| compound | space group | case | experimental value | theory | remark | hole mass (harmonic mean over directions) [m_e] |
|---|---|---|---|---|---|---|
| W4S5Te3 | Cm | - | - | optB88-vdW | - | 0.862 |
| Al3InO6 | Cm, #8 | -0.5% equibiaxial strain in (001) | - | DFT (PBE) | doubtful | 2.809 |
| ScSbSTe2 | R3m | - | - | WC | - | 0.222 |
| rhombohedral WS2 | - | -2.25% equibiaxial strain in (0001) | WS2 (single layer, P63/mmc): hole mass = 0.39 m_e (monolayer, film, 300 K, parabolic fit of ARPES bands) | DFT-LDA | - | 0.732 |